DFT results

EAM (force field) gives MgPd₅ [No. 189] a VRH shear modulus G of 33.83 GPa, a Hill-averaged Young's modulus of 94.53 GPa, an elastic stiffness constant C11 of 188.4 GPa, an elastic stiffness constant C12 of 131.2 GPa, an elastic stiffness constant C13 of 119.2 GPa and an elastic stiffness constant C33 of 276.4 GPa. PET-OMAD-S (machine-learned potential) gives TlMgSbBr6 [P312] a VRH shear modulus G of 5.81 GPa, a Hill-averaged Young's modulus of 15.60 GPa, an elastic stiffness constant C11 of 31.19 GPa, an elastic stiffness constant C12 of 19.11 GPa, an elastic stiffness constant C13 of 12.46 GPa and an elastic stiffness constant C33 of 15.27 GPa. PBEsol predicts that WMnSrO₆ [No. 149] has a VRH shear modulus G of 46.67 GPa, a Hill-averaged Young's modulus of 122.2 GPa, an elastic stiffness constant C11 of 228.3 GPa, an elastic stiffness constant C12 of 106.0 GPa, an elastic stiffness constant C13 of 63.74 GPa and an elastic stiffness constant C33 of 116.0 GPa. N12 gives SnPb₆O₈ [No. 225] a VRH shear modulus G of 41.87 GPa, a Hill-averaged Young's modulus of 108.6 GPa, an elastic stiffness constant C11 of 158.4 GPa, an elastic stiffness constant C12 of 54.60 GPa, an elastic stiffness constant C44 of 36.25 GPa and a ν (Hill average) of 0.297. SevenNet-0+D3(BJ) (machine-learned potential) predicts that Ba2CaSe3 [P-3m1] (on the lattice of Ba2CaS3) has a VRH shear modulus G of 25.94 GPa, a Hill-averaged Young's modulus of 69.33 GPa, an elastic stiffness constant C11 of 102.8 GPa, an elastic stiffness constant C12 of 45.82 GPa, an elastic stiffness constant C13 of 61.89 GPa and an elastic stiffness constant C33 of 90.31 GPa. MACE-MPA-0 (machine-learned potential) gives Ni₃Pd₂PtFe₄ [No. 99] a VRH shear modulus G of 70.28 GPa, a Hill-averaged Young's modulus of 186.7 GPa, an elastic stiffness constant C11 of 289.0 GPa, an elastic stiffness constant C12 of 82.70 GPa, an elastic stiffness constant C13 of 160.5 GPa and an elastic stiffness constant C33 of 249.1 GPa. PET-OMat-S (machine-learned potential) gives C11b niobium disilicide [No. 139] a VRH shear modulus G of 101.2 GPa, a Hill-averaged Young's modulus of 250.3 GPa, an energy relative to the P6422 phase of 113.3 meV/atom, a ν (Hill average) of 0.236, a polycrystalline longitudinal elastic wave velocity vl of 7.270 km s⁻¹ and a speed of sound (shear waves, polycrystal) of 4.272 km s⁻¹. Experimentally, NbSi2 (P6222) has a shear modulus of 153.2 GPa (single crystal, resonant ultrasound spectroscopy), a Young's modulus of 362.8 GPa and a Poisson's ratio of 0.18 (295 K, resonant ultrasound). r²SCAN gives MnCd₂PN₄ [No. 42] a VRH shear modulus G of 66.71 GPa, a Hill-averaged Young's modulus of 175.5 GPa, a maximum phonon frequency at Γ (simulation cell) of 863.9 cm^-1, a maximum site-projected spin moment of 3.499 μB, a ν (Hill average) of 0.316 and a polycrystalline longitudinal elastic wave velocity vl of 6.372 km s⁻¹. r²SCAN gives dolomite-type CdMgC₂O₆ [No. 148] a VRH shear modulus G of 52.57 GPa, a Hill-averaged Young's modulus of 136.7 GPa, an elastic stiffness constant C11 of 237.9 GPa, an elastic stiffness constant C12 of 90.61 GPa and an elastic stiffness constant C13 of 74.52 GPa. MACE-MPA-0 (machine-learned potential) gives Co₅MnP [No. 123] a VRH shear modulus G of 95.87 GPa, a Hill-averaged Young's modulus of 242.9 GPa, an elastic stiffness constant C11 of 265.4 GPa, an elastic stiffness constant C12 of 116.2 GPa, an elastic stiffness constant C13 of 132.0 GPa and an elastic stiffness constant C33 of 271.2 GPa. SevenNet-0 (machine-learned potential) predicts that Be₃Cd₃S₂Se₄ [No. 156] has a VRH shear modulus G of 19.46 GPa, a Hill-averaged Young's modulus of 52.71 GPa, an elastic stiffness constant C11 of 80.89 GPa, an elastic stiffness constant C12 of 44.86 GPa, an elastic stiffness constant C13 of 45.08 GPa and an elastic stiffness constant C33 of 118.1 GPa. PET-OMat-S (machine-learned potential) gives V₆CSe₂ [No. 12] a VRH shear modulus G of 73.33 GPa, a Hill-averaged Young's modulus of 190.7 GPa, a ν (Hill average) of 0.300, a polycrystalline longitudinal elastic wave velocity vl of 6.212 km s⁻¹, a speed of sound (shear waves, polycrystal) of 3.318 km s⁻¹ and an elastic Debye temperature θD of 467.2 K.